{"formula": "HfWTi2Si4", "sg": "Pm", "case": "+1% strain applied along the [010] axis", "xc": "PBE", "DOS within ~0.2 eV of E_F [states/eV per atom]": 0.577}
{"formula": "TiRu", "sg": "Pm-3m", "case": "same cell size and shape as HfRu", "xc": "PBEsol", "DOS within ~0.2 eV of E_F [states/eV per atom]": 0.270, "Fermi-surface average of v_F [10⁵ m/s]": 6.170, "direction-averaged Drude plasma frequency [eV]": 3.991, "direction-averaged ρλ [10⁻¹⁶ Ω m²]": 19.31}
{"formula": "L12 Fe3Pt", "sg": "Pm-3m", "case": "+1% uniaxial strain along [001]", "xc": "LDA", "DOS within ~0.2 eV of E_F [states/eV per atom]": 1.376, "spin polarization near the Fermi level [%]": -12.27, "maximum atom-resolved spin moment [Bohr magnetons]": 2.384, "expt.": "unstrained Fe3Pt (Pm-3m): ordered moment 2.7 μB (for Fe)"}
{"formula": "AuBNCl", "sg": "P3m1", "xc": "vdW-DF-cx", "remark": "doubtful", "DOS within ~0.2 eV of E_F [states/eV per atom]": 0.315}
{"formula": "NaLiAu2Ge2", "sg": "Imm2", "case": "+2.4% equibiaxial strain in (100)", "xc": "PBE+D3", "DOS within ~0.2 eV of E_F [states/eV per atom]": 0.265}
{"formula": "VReS2Se2", "sg": "P3m1", "xc": "LDA", "DOS within ~0.2 eV of E_F [states/eV per atom]": 0.862, "maximum atom-resolved spin moment [Bohr magnetons]": 0.000}
{"formula": "Pb2Si3C3Sn2", "sg": "R3m", "case": "at 8 GPa", "xc": "PBEsol", "DOS within ~0.2 eV of E_F [states/eV per atom]": 0.263}
{"formula": "Cu5NiSn2", "sg": "Amm2", "case": "-1% biaxial strain in the (010) plane", "xc": "r²SCAN", "DOS within ~0.2 eV of E_F [states/eV per atom]": 0.381, "average in-plane stress (tensile positive) [GPa]": -1.402}
{"formula": "HgSnSe3", "sg": "P3m1", "case": "+2.4% strain applied along the [11-20] axis", "xc": "r²SCAN+D3(BJ)", "DOS within ~0.2 eV of E_F [states/eV per atom]": 0.447}
{"formula": "MoSi2-type AlAu2", "xc": "PBE", "DOS within ~0.2 eV of E_F [states/eV per atom]": 0.241, "Fermi-surface average of v_F [10⁵ m/s]": 11.43}
{"formula": "TaNb4C5", "sg": "R-3m", "xc": "r²SCAN", "DOS within ~0.2 eV of E_F [states/eV per atom]": 0.370}
{"formula": "Si3C2Ge", "sg": "P3m1", "xc": "PBE", "DOS within ~0.2 eV of E_F [states/eV per atom]": 0.222}
{"formula": "Ga2PC2", "sg": "I4/mmm", "xc": "PBE", "DOS within ~0.2 eV of E_F [states/eV per atom]": 0.355}
{"formula": "MoReS4", "case": "nanosheet, in-plane ε_xx = ε_yy = -0.75%", "xc": "LDA", "DOS within ~0.2 eV of E_F [states/eV per atom]": 0.471, "E(ε) − E(0) [meV per atom]": 0.913, "average in-plane stress σ_2D (+ tensile, − compressive) [N/m]": -0.963}
{"formula": "Ni2Au2In3Sn3", "sg": "P3m1", "case": "-0.8% biaxial strain in the (10-10) plane", "xc": "PBE", "DOS within ~0.2 eV of E_F [states/eV per atom]": 0.325}
{"formula": "TiWO5", "sg": "Amm2", "xc": "PBE", "DOS within ~0.2 eV of E_F [states/eV per atom]": 0.089}
{"formula": "CoAuSi2As2", "sg": "R3m", "xc": "PBE", "DOS within ~0.2 eV of E_F [states/eV per atom]": 0.587}
{"formula": "ZrC", "sg": "Fm-3m", "case": "same cell size and shape as NbC", "xc": "PBE", "DOS within ~0.2 eV of E_F [states/eV per atom]": 0.136}
{"formula": "Hf5CN4", "sg": "R-3m", "xc": "PBEsol", "DOS within ~0.2 eV of E_F [states/eV per atom]": 0.295}
{"formula": "RuAl", "sg": "P-6m2", "xc": "PBE", "DOS within ~0.2 eV of E_F [states/eV per atom]": 0.536, "Fermi-surface average of v_F [10⁵ m/s]": 6.137}
{"formula": "Hf2ZrCN2", "sg": "Imm2", "xc": "r²SCAN+rVV10", "DOS within ~0.2 eV of E_F [states/eV per atom]": 0.253}
{"formula": "HfMoN2", "sg": "P-3m1", "xc": "PW91", "DOS within ~0.2 eV of E_F [states/eV per atom]": 0.285}
{"formula": "RuVO4", "sg": "Cmmm", "xc": "LDA", "DOS within ~0.2 eV of E_F [states/eV per atom]": 0.577}
{"formula": "SnReSe4", "sg": "P2/m", "xc": "r²SCAN", "DOS within ~0.2 eV of E_F [states/eV per atom]": 0.413, "spin polarization near the Fermi level [%]": 18.23, "maximum atom-resolved spin moment [Bohr magnetons]": 1.473}